First-principles data

Task: estimate the MACE-MPA-0 (machine-learned potential) result for Sr₂TiNbO₆ (P4/mmm, #123) (+0.8% uniaxial deformation along [001]).
Answer: V/N 13.0 Å³/atom

Q: What does r2SCAN meta-GGA give for BaZnGeSb2 (P-6m2)?
A: The mass density is 5.061 g/cm3, the average nearest-neighbour interatomic distance is 2.882 Å, the a-axis lattice constant is 4.472 Å, the unit-cell parameter c is 19.66 Å and the ⟨dNN⟩ (Ba site, 9-fold coordination) is 3.611 Å.

Task: estimate the DFT (PBEsol) result for marcasite-type RuAs₂ (Pnnm, #58) (+0.75% uniaxial deformation along [010]).
Answer: min. optical phonon freq. at Γ (imag. as negative) 128.8 cm-1

Task: estimate the HSE06@PBE result for Sn3GeO8 (C2/m) (+1% biaxial strain in the (001) plane).
Answer: calculated band gap Eg 2.57 eV

Task: estimate the DFT (PBEsol) result for an ultrathin sheet of ZrSeTe (biaxially strained in plane by +1%) (remark: doubtful).
Answer: electronic DOS in a window of about ±0.2 eV centered on the Fermi energy 0.188 states/eV per atom

Task: estimate the DFT (PBEsol) result for ZnSO₄ (F4̄3m, #216) (at a pressure of 1.5 GPa).
Answer: conduction-band effective mass 0.51 m₀

Task: estimate the r2SCAN meta-GGA result for Rb₂HgF₄ (I4/mmm, #139) (at a pressure of 1.5 GPa).
Answer: harmonic mean of the directional hole effective masses 0.823 m₀

Task: estimate the rigid-ion Morse (force field) result for cubic CaZrO₃ (at a pressure of 3 GPa).
Answer: V/N 13.8 Å³/atom
In experiments on CaZrO3 (Pm-3m) at ambient pressure, the volume is 12.99 Å³/atom (diffraction).

Q: What does vdW-DF-cx give for InAlO3 (I4/mcm)?
A: The V/N is 10.1 Å³/atom.

Q: What does DFT (PBE) give for KLaHf₂O₆ (Pmm2, #25)?
A: The V/N is 14.1 Å³/atom.

Q: What does rigid-ion Morse (force field) give for ilmenite-type ZnSiO₃ (R3̄, #148)?
A: The V/N is 9.1 Å³/atom.
In the lab, ZnSiO3 (C2/c) shows a volume of 11.05 Å³/atom (diffraction).

Q: What does HSE06@PBE give for MgCd₅S₃Se₃ (P3m1, #156)?
A: The calculated band gap Eg is 1.67 eV.